Simulation summary

With PET-MAD-S 1.6 (machine-learned potential), we obtain for TiPdSi2 (#31) a shear modulus (Hill average) of 48.05 GPa and a Young's modulus (Hill average) of 129.3 GPa.
With PBEsol, we obtain for Zr3InN4 (#221) a volume of 12.1 Å³ per atom.
Calculations on Bi3V3N8 (#6) (-0.8% axial strain in the [100] direction) with r2SCAN+D3(BJ) yield a calculated band gap of 0.46 eV.
Calculations on TlSe-type TlInTe2 (I4/mcm) (+2% biaxial strain in the (110) plane) with LDA yield a strain normal to the (110) plane of -1.498 %.
With PBEsol, we obtain for a two-dimensional crystal of ordered Zr0.5Ti0.5SeTe (remark: doubtful) a work function of 4.92 eV.
With PBE, we obtain for ordered BeTe0.25S1.75 (#216) a formation energy of -0.42 eV per atom.
With PBE, we obtain for ordered Sr0.5Ca0.5TiO3 (#225) (using the SrPbTi2O6 cell parameters) a calculated smallest direct gap of 1.809 eV.
With PBEsol, we obtain for PbFe2SnO6 (P4/mmm) a volume of 11.0 Å³ per atom.
With PBE, we obtain for Cd2TiSnO6 (#146) (+2% (0001) biaxial strain) a calculated smallest direct gap of 2.216 eV.
With PBE, we obtain for wurtzite zinc telluride (-3% axial strain in the [0001] direction) (remark: without LO-TO splitting) a highest zone-center phonon frequency of 182 cm⁻¹. Experimentally, unstrained ZnTe (zinc blende, F-43m) has a highest zone-centre phonon of 177 cm⁻¹ (single crystal, 300 K, off-resonance Raman).
Calculations on HfWO5 (#107) with LAK yield a mean electron effective mass of 0.50 electron masses.
Calculations on KLaHf2O6 (#38) with PBEsol yield a density of 7.684 g/cm³, a mean distance to the nearest neighbour of 2.176 Å, a lattice constant a of 8.221 Å, a lattice constant b of 5.746 Å, a lattice constant c of 5.773 Å and a mean distance from the Hf site to its 6 nearest neighbours of 2.056 Å.
With PET-OMat-S (machine-learned potential), we obtain for SnGeSi4N8 (Pm) (-3% biaxial strain in the (001) plane) a volume of 11.4 Å³ per atom.
With PBE0@PBE, we obtain for w-BN (P63mc) (-3% biaxial strain in the (0001) plane) a calculated band gap of 6.89 eV. When unstrained BN (hexagonal, P63/mmc) is measured, the band gap is 6.4 eV (approximate).
With LDA, we obtain for Na4ZrCO6 (#5) (+1.5% (010) biaxial strain) a mean electron effective mass of 0.57 electron masses.
Calculations on dicobalt silicide (Co2Si) (#225) (ferromagnetic) with LDA yield a volume of 11.5 Å³ per atom. As measured, Co2Si (Pnma) has a volume of 10.89 Å³/atom (diffraction).
Calculations on ordered Cd0.75Zn0.25S0.5Se0.5 (#8) with r2SCAN yield a lattice constant a of 15.38 Å, a lattice constant b of 4.161 Å, a lattice constant c of 7.213 Å, a density of 5.070 g/cm³, a mean distance to the nearest neighbour of 2.472 Å and a β of the conventional cell of 117.6 °.
Calculations on InGa5P6 (#8) with PET-MAD-S 1.6 (machine-learned potential) yield a shear modulus (Hill average) of 46.22 GPa and a Young's modulus (Hill average) of 115.5 GPa.
With PBE, we obtain for NbWS2Se2 (#156) (remark: doubtful: it includes the strain energy of another functional's geometry) a formation energy of -0.80 eV per atom.
With HSE06@PBE, we obtain for InGa2B3N6 (#156) a calculated band gap of 1.69 eV.
With r2SCAN, we obtain for InGa5Sc2N8 (P-42m) a calculated smallest direct gap of 2.450 eV.
Calculations on HfSSe (#156) with PET-OMAD-S+D3(BJ) (machine-learned potential) yield a volume of 21.4 Å³ per atom.
With AM05, we obtain for Hf4S7Se (R3m) a hole mass (harmonic mean over directions) of 0.483 m_e.
Calculations on Ag2CuAl2 (#139) with revPBE (remark: doubtful: it includes the strain energy of another functional's geometry) yield a formation energy of -0.06 eV per atom.